DFT results

At the HSE06 level, MnGa4 (Im-3m) (remark: not the ground state) shows a calculated energy gap of 0.00 eV. In the lab, it shows a band gap of 0 eV (a metal, no gap).

At the HISS+SOC level, C4H6AuF6N2P (Pa-3) (+2% uniaxial strain along [110]) (remark: doubtful: the cells may differ in a second way, such as a distortion that only some of them made, so their differences needn't come from the stated change) shows a calculated energy gap of 6.06 eV.

At the PBEsol level, CdSiBr₆ (R3̄) shows a K_0 of 27 GPa.

According to SevenNet-l3i5 (machine-learned potential), Ga₃Al₂N₃Sb₂ (Cm) has a lowest Γ-point phonon frequency excluding acoustic modes (imaginary reported as negative) of 36.03 cm^-1.

According to HSE06, FePt₂Pd₆ (C2/m) (strained +1.5% in shear between [001] and [010]) has a net magnetization of 0.73 μB per atom.

According to N12, ordered HfSe₁.₇₅Te₀.₂₅ (P3m1) (remark: doubtful: it includes the strain energy of another functional's geometry) has an E_form of -1.18 eV/atom.

At the PET-OMAD-S (machine-learned potential) level, W2Pt3 (I4/mmm) shows an elastic constant C44 of 127.7 GPa, an isotropic Poisson ratio (VRH) of 0.315, a longitudinal wave speed c_L in a polycrystal of 4.617 km s⁻¹, an isotropic aggregate V_S of 2.401 km s⁻¹ and a Debye temperature Θ_D from the average sound velocity of 323.6 K.

At the PBEsol level, PbHg₂SSe₂ (Cmc2₁) shows a reciprocal of the direction-averaged inverse hole effective mass of 0.738 m₀.

According to HSE06, MgGa₂GeO₆ (R3̄) has a crystallographic density D_x of 5.321 g/cm^3, a ⟨d_NN⟩ of 1.921 angstrom, a length of lattice vector a of 4.985 angstrom, a c-axis length of 14.46 angstrom and a mean Ga-site bond distance (CN = 3) of 1.899 angstrom.

At the MVS level, Pd4Cu3Ge (I4/mmm) shows a density of states N(E) averaged over approximately E_F ± 0.2 eV of 0.306 states/eV per atom.

According to MACE-MPA-0 (machine-learned potential), Ca3Au2AgTl3 (P-62m) (+3% biaxial strain in the (0001) plane, other dimensions held) has a strain energy per atom of 12.30 meV atom⁻¹ and an average in-plane stress (tensile positive) of 2.397 GPa.

According to MS-PBEl, MoCl₃ (Pm3̄m) (external pressure of 1 GPa) has a V/N of 27.2 Å^3/atom. Measurements on MoCl3 (C2/c) at ambient pressure find a volume of 22.32 Å³/atom (diffraction).

According to HISS, Gd₃Co₂Zn (P4/mmm) (in the Lu₃Co₂Zn lattice) has a net magnetization of 3.90 μB per atom.

At the PBEsol level, CaZn₂O₃ (P3m1) (external pressure of 12 GPa) shows a lowest Γ-point phonon frequency excluding acoustic modes (imaginary reported as negative) of 21.82 cm^-1.

According to r2SCAN, SnGe₆Se₃S₂Te₂ (Imm2) (external pressure of 4 GPa) has a length of lattice vector a of 3.914 angstrom, a lattice parameter b of 5.654 angstrom, a c-axis length of 28.62 angstrom, a crystallographic density D_x of 5.825 g/cm^3, a ⟨d_NN⟩ of 2.634 angstrom and a shortest S–neighbor distance in the first coordination shell of 2.514 angstrom.

According to PBEsol, Al2SSe2 (Cc) (+1% uniaxial strain along [001], other dimensions held) has a reciprocal of the direction-averaged inverse hole effective mass of 0.781 m₀, a strain energy per atom of 0.503 meV atom⁻¹ and a σ (uniaxial, tension positive) of 0.762 GPa.